DFT results

## trigonal KAlO2 (potassium aluminate) in P-3m1
HSE06 hybrid DFT results
calculated minimum direct band gap: 6.322 eV

## cubic Cs2RbPF6 in Fm-3m, with the lattice vectors of Cs2RbAsF6
HSE06 hybrid DFT results
calculated minimum direct band gap: 5.131 eV

## monoclinic AgPb2Br5 in C2/c, at p = 1.5 GPa
PBEsol0+SOC results
calculated minimum direct band gap: 3.048 eV

## gamma-cesium lead iodide, -2.4% strain applied along the [100] axis
r²SCAN+rVV10 results
calculated minimum direct band gap: 2.839 eV

## rhombohedral SrMg2TeO6 in R-3
optB88-vdW results
calculated minimum direct band gap: 3.443 eV

## tetragonal Na2GeN2 in I4/mmm, +0.75% (100) biaxial strain
SOGGA results
calculated minimum direct band gap: 0.513 eV

## orthorhombic AgGaSSe in I212121
GW (G0W0@r²SCAN) results
calculated minimum direct band gap: 1.886 eV
expt.: AgGaSSe (alloy, I-42d): band gap = 2.33 eV (nanostructure, UV-vis absorption edge extrapolation)

## monoclinic Pb2Ca2IBr7 in Cm
HSE06+D3(BJ) results
calculated minimum direct band gap: 3.975 eV
harmonic mean of the directional hole effective masses: 0.664 m₀
Voigt–Reuss–Hill shear modulus: 8.77 GPa
VRH-averaged elastic modulus E: 22.54 GPa
Voigt-Reuss-Hill Poisson ratio ν_VRH: 0.285

## monoclinic Li2CdSnSe2Te2 in C2
PBEsol+D3 results
calculated minimum direct band gap: 0.975 eV

## Rb5LiSOTe in P4mm
GGA-PBEsol results
calculated minimum direct band gap: 1.447 eV

## Al7N2P4As in R3m, on the lattice of Ga7N2P4As
r²SCAN+D3(BJ)-ATM results
calculated minimum direct band gap: 0.199 eV

## rhombohedral bismuth selenide in R-3m, -3% strain applied along the [0001] axis
HSE06+D3(BJ) results
calculated minimum direct band gap: 0.422 eV
expt.: unstrained Bi2Se3 (tetradymite, R-3m): band gap = 0.27 eV (298 K)

## Sn5SeTe4 in R-3m, on the lattice of Pb5SeTe4
r2SCAN meta-GGA results
calculated minimum direct band gap: 0.262 eV

## rhombohedral KCa2InBr6 in R3, with the lattice vectors of KSr2InBr6
HSE06 hybrid DFT results
calculated minimum direct band gap: 4.675 eV

## orthorhombic La2Br4ICl in Amm2, under +2.4% shear between [010] and [100]
M05 results
calculated minimum direct band gap: 4.349 eV

## monoclinic RbTlSb2S4 in C2
DFT-LDA results
calculated minimum direct band gap: 1.210 eV

## orthorhombic CdZn2O3 in Imm2
HSE06 hybrid DFT results
calculated minimum direct band gap: 1.703 eV

## zinc-blende BP in F-43m, -1.2% uniaxial strain along [001]
HSE06 hybrid DFT results
calculated minimum direct band gap: 4.207 eV
expt.: BP (F-43m): smallest direct gap = 4.25 eV (film, photo- and electroreflectance)

## monoclinic K2ThSnSeS3 in Pm
HSE06 hybrid DFT results
calculated minimum direct band gap: 2.190 eV

## tetragonal RbLiHgTe2 in I-4m2
optPBE-vdW results
calculated minimum direct band gap: 0.555 eV

## PdAs2 in C2/c
r²SCAN+SOC results
calculated minimum direct band gap: 0.665 eV

## monoclinic Si (silicon) in C2/m, ε = +2% along [100], all other strain components zero
SCC-DFTB (tight binding) results
calculated minimum direct band gap: 0.991 eV
expt.: unstrained Si (phase not stated): smallest direct gap = 3.4 eV (4.2 K, at Γ point)

## monoclinic ScBiO4 in P2/c
r²SCAN0 results
calculated minimum direct band gap: 3.616 eV

## trigonal Zr2CN4 in P-3m1
r2SCAN meta-GGA results
calculated minimum direct band gap: 2.611 eV